When Cs$_2$AgAuCl$_6$ [#123] is calculated with HSEsol, the V/N is 28.7 Å3/atom. Measurements on Cs2AgAuCl6 (Fm-3m) find a volume of 28.53 Å³/atom (diffraction).
We ran r2SCAN on LaPO4 [I41/amd] and found that its V/N is 13.8 Å3/atom. Experiment gives LaPO4 (P21/c) a volume of 12.74 Å³/atom (diffraction).
When stannous iodide [#12] is calculated with r2SCAN+rVV10, the density is 5.38 g/cm^3, the signed distance to the hull of all other phases (positive above) is -182 meV per atom and the cohesive energy of the solid is 2.64 eV per atom. Experiment gives it a density of 5.285 g/cm³ (monoclinic, 298 K) and a cohesive energy of 168 kcal/mol (298 K).
When Th$_3$Pd$_3$Sn$_2$Ge [#186] is calculated with r2SCAN, the formation energy from the elements is -0.91 eV per atom.